{"compound": "monoclinic AgZnGaS3", "space_group": "No. 8", "system": "start: HSE06", "method": "GW (G₀W₀@HSE06)", "computed band gap [eV]": 2.38}
{"compound": "orthorhombic BiCuTe2", "space_group": "No. 62", "method": "DFT-HSE06", "computed band gap [eV]": 0.71}
{"compound": "monoclinic KTbGeS4", "space_group": "No. 4", "method": "DFT-r2SCAN", "remark": "4f levels left out", "computed band gap [eV]": 2.86}
{"compound": "cubic Mg2Ge3O8", "space_group": "No. 212", "system": "nonmagnetic calculation", "method": "DFT-r2SCAN", "computed band gap [eV]": 4.23}
{"compound": "tetragonal silver gallium ditelluride", "space_group": "No. 122", "method": "DFT-r2SCAN", "computed band gap [eV]": 0.72, "experimental value": "band gap 1.32 eV"}
{"compound": "tetragonal Ca2Zn3SeS4", "space_group": "No. 119", "method": "DFT-HSE06", "computed band gap [eV]": 3.06}
{"compound": "tetragonal Zn2GeSiAs4", "space_group": "No. 82", "method": "G0W0 with spin-orbit coupling", "computed band gap [eV]": 1.43}
{"compound": "LaPtI", "space_group": "P213", "method": "DFT-HSE06", "computed band gap [eV]": 2.46}
{"compound": "trigonal ZrSnSe4", "space_group": "No. 164", "method": "DFT-HSE06", "computed band gap [eV]": 1.05}
{"compound": "LaTaON2", "space_group": "Fmmm", "method": "r²SCANh", "computed band gap [eV]": 1.63, "experimental value": "LaTaON2 (C2/m): band gap 1.99 eV (powder, diffuse reflectance)"}
{"compound": "hexagonal zinc telluride", "space_group": "No. 186", "method": "DFT-r2SCAN", "computed band gap [eV]": 1.83, "experimental value": "ZnTe (P63mc): band gap 2.3 eV (nanostructure, micro-photoluminescence of single nanowires at room temperature)"}
{"compound": "wadeite-type potassium tetrasilicate", "method": "DFT-HSE06", "computed band gap [eV]": 6.65}